Simulation summary

- BiCdCaF (P4/nmm, tetragonal): PBEsol V/N 22.1 Å^3/atom
- PSe (P-3m1, trigonal), +2.25% uniaxial strain along [11-20]: PBE+D3(BJ) mean transverse normal strain -0.758 %
- LaVO3 (Pnma), +0.5% biaxial strain in the (001) plane: SevenNet-0 (machine-learned potential) elastic strain energy 0.275 meV/atom, average in-plane stress (σxx + σyy)/2 (tensile > 0) 0.725 GPa
- CdHgSeTe (Pmm2), -3% biaxial strain in the (001) plane: r2SCAN+rVV10 elastic strain energy 7.290 meV/atom, average in-plane stress (σxx + σyy)/2 (tensile > 0) -1.236 GPa
- SiO2 (Ima2, orthorhombic), +0.5% biaxial strain in the (001) plane: non-SCC DFTB (tight binding) V/N 17.0 Å^3/atom; vs measured: unstrained SiO2 (P3221): volume 12.56 Å³/atom (diffraction)
- VCdAgO4 (Pnma, orthorhombic), -3.6% uniaxial strain along [001]: PBE CBM effective mass 0.95 mₑ
- TlZnYC2 (P-4m2, tetragonal): LDA (VWN) theoretical energy band gap 0.00 eV
- W6Nb (Fmmm, orthorhombic), -1% uniaxial strain along [100]: GFN1-xTB (tight binding) elastic strain energy 1.217 meV/atom, stress along the uniaxial loading direction (positive for tension) -2.500 GPa
- zinc-blende BP (F-43m): CHGNet 0.3.0 (machine-learned potential) V/N 11.7 Å^3/atom; vs measured: volume 11.68 Å³/atom (diffraction)
- MnCd3As2I2 (P3m1, trigonal), spins alternating (0001) planes: PBEsol density 5.176 g/cc, average nearest-neighbor distance ⟨dNN⟩ 2.611 Å
- SnTiPb2O6 (P4/mmm, tetragonal): mBJ (remark: doubtful) CBM effective mass 0.95 mₑ
- MoTiZr2N4 (I-4m2, tetragonal), -2% biaxial strain in the (001) plane: LDA density of electronic states g(E) within roughly 0.2 eV on either side of the Fermi level 0.540 states/eV per atom
- MgZn2O3 (P3m1): GLLB-SC direction-averaged hole mass mh (harmonic mean) 1.096 mₑ
- AgNa2N (P4/mmm): LAK density of states at the Fermi energy 0.181 states/eV per atom, avg. Fermi velocity vF 2.181 10⁵ m/s
- MnHfSr2O6 (P4/mmm, tetragonal): r2SCAN (remark: not the ground state) largest on-site spin moment 2.842 μ_B
- AlTiSm2O6 (P4/mmm, tetragonal): PBE density of electronic states g(E) within roughly 0.2 eV on either side of the Fermi level 1.480 states/eV per atom, degree of spin polarisation around EF 98.90 %, largest on-site spin moment 5.301 μ_B